Computed values

| crystal | symmetry | system | functional | remark | result | lab value |
|---|---|---|---|---|---|---|
| Pt3In | Pm-3m | on the lattice of Pt3Ag | LDA | - | Voigt-Reuss-Hill Poisson ratio ν_VRH 0.357; polycrystalline P-wave velocity 4.733 km s⁻¹; aggregate shear-wave velocity VS 2.235 km s⁻¹; Debye characteristic temperature from elastic data 303.3 K | unstrained Pt3In (Cu3Au type, Pm-3m): Debye temperature 272 K (calorimetric, extrapolated to 0 K) |
| AlSb | - | keeping the GaSb lattice | PBE+D3(BJ) | - | Voigt-Reuss-Hill Poisson ratio ν_VRH 0.278; polycrystalline P-wave velocity 4.728 km s⁻¹; aggregate shear-wave velocity VS 2.624 km s⁻¹; Debye characteristic temperature from elastic data 283.9 K | unstrained AlSb (F-43m): longitudinal speed of sound 4.91 km/s, transverse speed of sound 2.84 km/s; unstrained AlSb (zincblende, F-43m): Poisson's ratio 0.33, Debye temperature 292 K (300 K) |
| WO3 | Pm-3m | - | LDA | - | Voigt-Reuss-Hill Poisson ratio ν_VRH 0.278; polycrystalline P-wave velocity 7.826 km s⁻¹; aggregate shear-wave velocity VS 4.341 km s⁻¹; Debye characteristic temperature from elastic data 607.2 K | WO3 (phase not stated): Debye temperature 380 K (1 to 55 K, calorimetric, heat capacity) |
| GaSb | - | - | PBE | doubtful | Voigt-Reuss-Hill Poisson ratio ν_VRH 0.235 | Poisson's ratio 0.3 (sphalerite) |
| TiC | Fm-3m | keeping the TiN lattice | PBEsol | - | Voigt-Reuss-Hill Poisson ratio ν_VRH 0.235; polycrystalline P-wave velocity 10.85 km s⁻¹; aggregate shear-wave velocity VS 6.384 km s⁻¹; Debye characteristic temperature from elastic data 1002 K | unstrained TiC (Fm-3m): Poisson's ratio 0.19, longitudinal speed of sound 10.12 km/s (ceramic, ultrasonic pulse-echo), transverse speed of sound 6.1 km/s (ceramic, 96% dense, pulse-echo ultrasonic), Debye temperature 845 K (calorimetric) |
| ThIr2 | Fd-3m | - | r2SCAN | - | Voigt-Reuss-Hill Poisson ratio ν_VRH 0.334; polycrystalline P-wave velocity 4.231 km s⁻¹; aggregate shear-wave velocity VS 2.112 km s⁻¹; Debye characteristic temperature from elastic data 265.1 K | Debye temperature 230 K (calorimetric, T³ term of the low-temperature heat capacity) |
| cubic double perovskite Ba2YBiO6 | - | - | r2SCAN | - | Voigt-Reuss-Hill Poisson ratio ν_VRH 0.254; polycrystalline P-wave velocity 5.737 km s⁻¹; aggregate shear-wave velocity VS 3.296 km s⁻¹; Debye characteristic temperature from elastic data 432.9 K | - |
| rock-salt HfC | Fm-3m | - | LAK | - | Voigt-Reuss-Hill Poisson ratio ν_VRH 0.186; polycrystalline P-wave velocity 6.422 km s⁻¹; aggregate shear-wave velocity VS 3.990 km s⁻¹; Debye characteristic temperature from elastic data 561.7 K | Poisson's ratio 0.18 (298 K), Debye temperature 553 K (from elastic constants, per gram-atom basis, average or preferred value) |
| Hf5SiN8 | F-43m | - | PBE | - | Voigt-Reuss-Hill Poisson ratio ν_VRH 0.294; polycrystalline P-wave velocity 6.112 km s⁻¹; aggregate shear-wave velocity VS 3.304 km s⁻¹; Debye characteristic temperature from elastic data 473.2 K | - |
| AlPO4 | I-4 | - | r2SCAN | doubtful | Voigt-Reuss-Hill Poisson ratio ν_VRH 0.102; polycrystalline P-wave velocity 4.863 km s⁻¹; aggregate shear-wave velocity VS 3.237 km s⁻¹; Debye characteristic temperature from elastic data 423.9 K | AlPO4 (α-quartz type, P3121): Poisson's ratio 0.09 (298 K, Hill average from single-crystal constants, ultrasonic pulse), longitudinal speed of sound 5.29 km/s (298 K, Hill average from single-crystal constants, ultrasonic pulse), transverse speed of sound 3.55 km/s (298 K, Hill average from single-crystal constants, ultrasonic pulse), Debye temperature 492.5 K (298 K, from elastic constants, ultrasonic pulse) |
| LiCo2Sn | Fm-3m | - | PBEsol | - | Voigt-Reuss-Hill Poisson ratio ν_VRH 0.283; polycrystalline P-wave velocity 5.445 km s⁻¹; aggregate shear-wave velocity VS 2.997 km s⁻¹; Debye characteristic temperature from elastic data 428.2 K | - |
| GaP | - | - | PBE+D3(BJ) | - | Voigt-Reuss-Hill Poisson ratio ν_VRH 0.255; Vickers hardness HV from an empirical formula 7.592 GPa; polycrystalline P-wave velocity 6.150 km s⁻¹; aggregate shear-wave velocity VS 3.525 km s⁻¹; Debye characteristic temperature from elastic data 424.9 K | Poisson's ratio 0.31 (single crystal), Knoop hardness 9.5 GPa, longitudinal speed of sound 6.32 km/s (298 K), transverse speed of sound 3.75 km/s, Debye temperature 446 K (300 K) |
| Mg4HfSiO8 | F-43m | - | r2SCAN | - | Voigt-Reuss-Hill Poisson ratio ν_VRH 0.299; polycrystalline P-wave velocity 7.348 km s⁻¹; aggregate shear-wave velocity VS 3.935 km s⁻¹; Debye characteristic temperature from elastic data 598.0 K | - |
| cubic Ba2BiTaO6 | Fm-3m | - | PBE | - | Voigt-Reuss-Hill Poisson ratio ν_VRH 0.321; polycrystalline P-wave velocity 5.027 km s⁻¹; aggregate shear-wave velocity VS 2.580 km s⁻¹; Debye characteristic temperature from elastic data 339.2 K | - |
| zinc-blende BeSe | F-43m | - | LDA | - | Voigt-Reuss-Hill Poisson ratio ν_VRH 0.225; polycrystalline P-wave velocity 5.988 km s⁻¹; aggregate shear-wave velocity VS 3.566 km s⁻¹; Debye characteristic temperature from elastic data 462.2 K | - |
| PbMoO3 | Pm-3m | keeping the PbBiO3 lattice | PBEsol | - | Voigt-Reuss-Hill Poisson ratio ν_VRH 0.364 | - |
| cubic perovskite SrNbO3 | Pm-3m | - | PBE | - | Voigt-Reuss-Hill Poisson ratio ν_VRH 0.300; polycrystalline P-wave velocity 7.054 km s⁻¹; aggregate shear-wave velocity VS 3.773 km s⁻¹; Debye characteristic temperature from elastic data 528.1 K | - |
| alpha-Sn | Fd-3m | 3 GPa | PBE | - | Voigt-Reuss-Hill Poisson ratio ν_VRH 0.320; polycrystalline P-wave velocity 3.669 km s⁻¹; aggregate shear-wave velocity VS 1.889 km s⁻¹; Debye characteristic temperature from elastic data 193.9 K | Sn (I41/amd) at ambient pressure: longitudinal speed of sound 3320 m/s (298 K, rolled), transverse speed of sound 1.67 km/s (polycrystal, 295 K); Sn (gray, Fd-3m) at ambient pressure: Debye temperature 210 K; Sn (tetragonal, I41/amd) at ambient pressure: Poisson's ratio 0.33 (298 K) |
| cubic BaZrO3 | Pm-3m | 5 GPa | PBEsol | - | Voigt-Reuss-Hill Poisson ratio ν_VRH 0.257; polycrystalline P-wave velocity 7.115 km s⁻¹; aggregate shear-wave velocity VS 4.069 km s⁻¹; Debye characteristic temperature from elastic data 556.0 K | BaZrO3 (Pm-3m) at ambient pressure: Poisson's ratio 0.31, Debye temperature 544 K (from elastic constants, ultrasonic pulse echo) |
| cubic SrZrO3 | Pm-3m | - | PBEsol | - | Voigt-Reuss-Hill Poisson ratio ν_VRH 0.257; polycrystalline P-wave velocity 7.379 km s⁻¹; aggregate shear-wave velocity VS 4.222 km s⁻¹; Debye characteristic temperature from elastic data 579.0 K | SrZrO3 (Pnma): Poisson's ratio 0.25 |
| AlN | F-43m | - | LDA | - | Voigt-Reuss-Hill Poisson ratio ν_VRH 0.257; Vickers hardness HV from an empirical formula 18.61 GPa; polycrystalline P-wave velocity 10.68 km s⁻¹; aggregate shear-wave velocity VS 6.109 km s⁻¹; Debye characteristic temperature from elastic data 928.7 K | AlN (P63mc): Poisson's ratio 0.24 (ceramic, substrate material); AlN (hexagonal, P63mc): Knoop hardness 1230 kgf/mm², or 12.06 GPa (load 1 kgf); AlN (wurtzite, P63mc): longitudinal speed of sound 10127 m/s, transverse speed of sound 6333 m/s, Debye temperature 1150 K |
| diamond (C) | - | - | r2SCAN | - | Voigt-Reuss-Hill Poisson ratio ν_VRH 0.067; Vickers hardness HV from an empirical formula 82.83 GPa; polycrystalline P-wave velocity 18.29 km s⁻¹; aggregate shear-wave velocity VS 12.46 km s⁻¹; Debye characteristic temperature from elastic data 2271 K | Poisson's ratio 0.07 (diamond, 298 K), Vickers hardness 10000 kgf/mm² (diamond), longitudinal speed of sound 18000 m/s (diamond), transverse speed of sound 12.31 km/s (cubic, 298 K, quasi-isotropic), Debye temperature 1860 K (diamond) |
| BaSe | Fm-3m | on the lattice of BaS | r2SCAN | - | Voigt-Reuss-Hill Poisson ratio ν_VRH 0.302; polycrystalline P-wave velocity 4.206 km s⁻¹; aggregate shear-wave velocity VS 2.239 km s⁻¹; Debye characteristic temperature from elastic data 231.2 K | - |
| Hf3NbN4 | Pm-3m | keeping the Ti3NbN4 lattice | PBE | - | Voigt-Reuss-Hill Poisson ratio ν_VRH 0.310; polycrystalline P-wave velocity 7.392 km s⁻¹; aggregate shear-wave velocity VS 3.881 km s⁻¹; Debye characteristic temperature from elastic data 601.2 K | - |
| NbN | Fm-3m | - | AM05 | - | Voigt-Reuss-Hill Poisson ratio ν_VRH 0.319; polycrystalline P-wave velocity 7.851 km s⁻¹; aggregate shear-wave velocity VS 4.047 km s⁻¹; Debye characteristic temperature from elastic data 615.3 K | Poisson's ratio 0.26 (sound velocity), Debye temperature 363 K (calorimetric, heat capacity); NbN (hexagonal epsilon-NbN, P63/mmc): longitudinal speed of sound 8.77 km/s (ceramic, 300 K, ultrasonic interferometry), transverse speed of sound 4.91 km/s (ceramic, 300 K, ultrasonic interferometry) |
| Ca6AuSiN2 | Fm-3m | - | PBEsol | - | Voigt-Reuss-Hill Poisson ratio ν_VRH 0.227; polycrystalline P-wave velocity 5.493 km s⁻¹; aggregate shear-wave velocity VS 3.266 km s⁻¹; Debye characteristic temperature from elastic data 386.9 K | - |
| NaCl-type KI | - | - | r2SCAN | - | Voigt-Reuss-Hill Poisson ratio ν_VRH 0.275; polycrystalline P-wave velocity 2.630 km s⁻¹; aggregate shear-wave velocity VS 1.464 km s⁻¹; Debye characteristic temperature from elastic data 136.8 K | Poisson's ratio 0.282 (298 K, adiabatic, Hill average of single-crystal elastic constants, ultrasonic), longitudinal speed of sound 2.498 km/s (rock salt, single crystal, 300 K, Hill average of single-crystal constants, ultrasonic pulse), transverse speed of sound 1.375 km/s (rock salt, single crystal, 300 K, Hill average of single-crystal constants, ultrasonic pulse), Debye temperature 131 K (calorimetric, limit T to 0 K) |
| cubic perovskite PbSnO3 | Pm-3m | - | LAK | - | Voigt-Reuss-Hill Poisson ratio ν_VRH 0.268; polycrystalline P-wave velocity 5.673 km s⁻¹; aggregate shear-wave velocity VS 3.194 km s⁻¹; Debye characteristic temperature from elastic data 441.4 K | - |